Computed values

Within r2SCAN, FeCo3S8 [R-3] is found to have a V/N of 13.8 A^3/atom. Within r2SCAN, In2Zn2Pd4Ba3 [P-3m1] is found to have a V/N of 26.8 A^3/atom. In the lab, Rb2SbCl3F2 (P-1) shows a volume of 26.12 Å³/atom (diffraction). Within r²SCAN+rVV10, Rb2SbCl3F2 [P-1] is found to have a V/N of 25.4 A^3/atom. AlHf4C2O [P-6m2] was studied in r2SCAN, where its V/N equals 14.3 A^3/atom. Ag3Cu2Pd7 [Fmmm] was studied in r2SCAN, where its V/N equals 14.9 A^3/atom. Within r2SCAN, V4PbSe8 [C2/m] is found to have a V/N of 24.3 A^3/atom. Within r²SCAN+U, NpInCs2Br6 [Pmmn] is found to have a V/N of 44.6 A^3/atom. TiCe2Ca3P6 [C2/m] was studied in r2SCAN, where its V/N equals 22.9 A^3/atom. Within r2SCAN, CmBO3 [Pnma] is found to have a V/N of 11.6 A^3/atom. Within r²SCAN+U, Ru3NiSr4O12 [Im-3m] is found to have a V/N of 12.1 A^3/atom. Measurements on Zr2Co (I4/mcm) find a volume of 18.62 Å³/atom (diffraction). Within r2SCAN, Zr2Co [Pnma] is found to have a V/N of 18.6 A^3/atom. Experimentally, MoSi2 (I4/mmm) has a volume of 13.42 Å³/atom (diffraction). Within r2SCAN, alpha-MoSi2 is found to have a V/N of 13.4 A^3/atom.